{"formula": "NaBrO₃", "sg": "P2₁3", "xc": "AM05", "bulk modulus K [GPa]": 23, "observed": "bulk modulus 29.96 GPa (cubic, single crystal, 298 K, Hill average of single-crystal constants, adiabatic, ultrasonic pulse)"}
{"formula": "Sr₄V₂O₄(Se₂O₅)(SeO₃)₄", "sg": "Fdd2", "xc": "vdW-DF2", "calculated band-gap energy [eV]": 2.50, "observed": "band gap 2.66 eV (powder, UV-vis diffuse reflectance)"}